When Sc3CoPd2 (P4/mmm) is calculated with DFT (r2SCAN), the volume is 17.2 Å³/atom.

We ran DFT-PBEsol on BiSb3 (R-3m, no. 166) and found that its volume is 31.4 Å³/atom.

When W2S3Te (P3m1, no. 156) (+2% uniaxial strain along [11-20]) is calculated with vdW-DF2, the volume is 22.6 Å³/atom.

When Pb2Sn2Se3Te (Pmmm) is calculated with DFT (r2SCAN), the volume is 29.6 Å³/atom.

When CuZn2AlTe4 (I-42m, no. 121) is calculated with r2SCAN+D4, the volume is 27.6 Å³/atom.

When calcite CaCO3 (R-3c, no. 167) is calculated with DFT (LDA), the volume is 11.6 Å³/atom. When CaCO3 (R-3c) is measured, the volume is 12.27 Å³/atom (diffraction).

When Nb2NiAl3 (P63/mmc, no. 194) is calculated with vdW-DF-cx, the volume is 14.8 Å³/atom.

We ran r2SCAN+D3(BJ)-ATM on HfTa2V3C6 (P4/mmm, no. 123) and found that its volume is 10.3 Å³/atom.

When InGa2BAs4 (R3m, no. 160) is calculated with GFN1-xTB (tight binding), the volume is 21.6 Å³/atom.

We ran hybrid DFT (HSE06) on VCrC (P3m1, no. 156) (remark: doubtful: the cells may be in different spin or electronic states, so their differences needn't come from the stated change) and found that its volume is 9.9 Å³/atom.

When InAl4N4As (R3m, no. 160) is calculated with MS2, the volume is 13.4 Å³/atom.

We ran DFT (r2SCAN) on Hf2InC MAX phase (P63/mmc, no. 194) (at 16 GPa) and found that its volume is 16.0 Å³/atom.

When AgCu7 (P4/mmm, no. 123) is calculated with HSE12s, the volume is 12.9 Å³/atom.

When Ga2AlPAs2 (I-4m2, no. 119) (-0.8% biaxial strain in the (001) plane) is calculated with DFT-PBEsol, the volume is 21.7 Å³/atom.

When Na2TlPS4 (I-42m) is calculated with PET-OMat-S (machine-learned potential), the volume is 25.8 Å³/atom.

When Hf4InAl (P-6m2, no. 187) is calculated with DFT (r2SCAN), the volume is 20.7 Å³/atom.

When Ba2SrSnO (P4/mmm, no. 123) is calculated with hybrid DFT (HSE06), the volume is 30.9 Å³/atom.

We ran rVV10 on IrSnSe4 (C2/m, no. 12) (+0.8% biaxial strain in the (100) plane) and found that its volume is 24.6 Å³/atom.

We ran DFT-PBEsol on LaAuO3 (P21/m) and found that its volume is 15.4 Å³/atom. In the lab, LaAuO3 (Pbcm) shows a volume of 15.02 Å³/atom (diffraction).

When Rh2PtCoAl4 (R-3m, no. 166) is calculated with hybrid DFT (HSE06), the volume is 13.2 Å³/atom.

We ran B3LYP on Sr4Te3 (R-3m, no. 166) (+1% uniaxial strain along [11-20]) and found that its volume is 43.0 Å³/atom.

When Pb4SiGe5 (Cm) is calculated with DFT (r2SCAN), the volume is 29.2 Å³/atom.

We ran rVV10 on TiSnS2Te2 (P3m1, no. 156) and found that its volume is 26.0 Å³/atom.

When Al2Ir (P4/mmm, no. 123) is calculated with PET-OMAD-S (machine-learned potential), the volume is 16.9 Å³/atom.

We ran DFT-PBEsol on Pt6Ge2S (P-62m, no. 189) and found that its volume is 15.2 Å³/atom.

When Sn4Si3Ge (Cm, no. 8) is calculated with DFT (r2SCAN), the volume is 27.5 Å³/atom.

When Ta4Hf3NbC4 (P1, no. 1) is calculated with SevenNet-l3i5 (machine-learned potential), the volume is 14.9 Å³/atom.

When Ta2GaB (P63/mmc, no. 194) is calculated with HISS+SOC, the volume is 14.7 Å³/atom.

When LaRhCo2 (R-3m) is calculated with optPBE-vdW, the volume is 18.9 Å³/atom.

We ran DFT-PBEsol on Sb2S2Se (Pnnm, no. 58) and found that its volume is 26.3 Å³/atom.

We ran CHGNet 0.3.0 (machine-learned potential) on CeFeGe3 (I4mm, no. 107) (-2% uniaxial strain along [001]) and found that its volume is 18.1 Å³/atom.

When LuSbBr6 (C2, no. 5) is calculated with HSE06+D3, the volume is 35.5 Å³/atom.